Calculated properties

- Li2BaPbO4 (space group I-42m): PBE0 calculated band gap 3.95 eV
- Ba3Bi2O6 (space group I4/mmm): r2SCAN+rVV10 calculated band gap 0.66 eV
- GaInTe3 (space group Cc, monoclinic): hybrid DFT (HSE06) calculated band gap 1.42 eV
- K2Ce2Se5 (space group Cmce): hybrid DFT (HSE06) calculated band gap 1.15 eV
- La5AlSi2O13 (space group P21/m): hybrid DFT (HSE06) calculated band gap 6.13 eV
- FNbO4Zr (space group Pmma, orthorhombic): hybrid DFT (HSE06) calculated band gap 3.17 eV
- cotunnite-type CaH2 (space group Pnma): optB86b-vdW calculated band gap 3.08 eV
- Cu8S6Si (space group Pmn2_1, orthorhombic): r2SCANh calculated band gap 1.80 eV [experiment: Cu8S6Si (phase matching PDF 00-039-1198, Pmn21): band gap = 1.84 eV (film, photoluminescence)]